First-principles data

When an isolated sheet of W2S3Se in P21/m, no. 11 (1L nanosheet) is calculated with LDA (remark: doubtful), the E_vac − E_VBM is 5.6 eV.
We ran r2SCAN on the delta-TaNi3 (100) surface (slab thickness = 4.3 Å) (remark: doubtful: it includes the strain energy of another functional's geometry) and found that its surface energy σ is 2.5 J m⁻².
We ran PBE on bcc Fe and found that its atomic volume is 11 Å^3/atom. When it is measured, the volume is 11.84 Å³/atom (diffraction).
When a neutral Se vacancy (next to 1 Fe and 3 Ir) in FeCuIr4Se8 in F-43m (28-atom cell) is calculated with LDA (remark: not the ground state), the average DOS within approximately ±0.4 eV of the Fermi level is 0.567 states/eV per atom, the spin polarization near the Fermi level is -30.07 %, the net spin magnetization integrated over the cell is 7.876 Bohr magnetons and the maximum site-projected spin moment is 3.296 Bohr magnetons.
We ran rev-vdW-DF2 on a neutral Mo vacancy (next to 2 S and 4 Se) in Mo2SSe3 in Imm2 (24-atom cell, from the pure elements) and found that its defect formation energy is 5.6 eV.
When a neutral vacancy on the aluminum sublattice (VAl) (site 1 of 4) in Al4As3Sb in P3m1, no. 156 (32 atoms per supercell, pure elements as reference) is calculated with PBEsol, the defect formation energy is 3.3 eV.
When LaPt5 intermetallic in P6/mmm, no. 191 is calculated with PBE, the calculated VBM–CBM gap is 0.0 eV. When it is measured, the band gap is 0 eV (CaCu5 type, a metal, no gap).
When a neutral vacancy on the gold sublattice (VAu) in AuSn intermetallic in Cmcm, no. 63 (Sn-rich chemical potentials, 32 atoms per supercell, biaxial ε_∥ = -1.5% in (11-20)) is calculated with PET-OMat-S (machine-learned potential), the defect formation energy is 0.2 eV.
When the (11-20) surface of strontium nitride Sr2N in R-3m, no. 166 (slab thickness = 7.6 Å) is calculated with r2SCAN+D3(BJ), the CBM depth below vacuum is 2.0 eV.
When an isolated sheet of Sn2SeS3 is calculated with r2SCAN+D3(BJ), the E_vac − E_VBM is 6.8 eV.
We ran PBE+D2 on Ge2SSe in R3m, no. 160 and found that its calculated largest spacing between adjacent energy levels near the Fermi level is 0.257 eV and its calculated HOMO-LUMO gap is 0.257 eV. In experiments on Ge2SSe (alloy, Pnma), the band gap is 1.38 eV (polarised absorption and photoreflectance).
We ran PBE+D4 on the (0001) surface of gallium aluminum oxide GaAlO3 in R-3, no. 148 (slab thickness = 4.5 Å) and found that its calculated VBM–CBM gap is 2.7 eV. As measured, GaAlO3 (alloy, R-3c) has a band gap of 6.45 eV (film, XPS energy-loss onset).
We ran PBEsol on the strontium ruthenium oxide SrRuO3 in I4/mcm, no. 140 and found that its cell length a is 5.489 angstrom, its c lattice constant is 7.910 angstrom, its calculated density is 6.597 g/cm^3, its mean distance to the closest neighbouring atom is 2.086 angstrom and its avg. distance from Sr to its 12 NNs is 2.770 angstrom. Experiment gives SrRuO3 (orthorhombic, Pnma) a density of 6.484 g/cm³.
When Sb2Se3 in Pnma, no. 62 is calculated with PBEsol+D3(BJ), the calculated direct gap E_g,dir is 0.832 eV. Experiment gives it a smallest direct gap of 1.22 eV.
We ran PET-MAD-S 1.6 (machine-learned potential) on the cesium rubidium cadmium fluoride CsRbCd2F6 in Fm-3m, no. 225 and found that its ΔH_f is -2.7 eV atom⁻¹.
We ran rVV10 on a sheet of MgSn2GeO4 in Pm (2 layers) and found that its mean distance to the closest neighbouring atom is 2.063 angstrom, its thickness between the outermost atoms is 7.225 angstrom and its average interlayer spacing is 4.771 angstrom.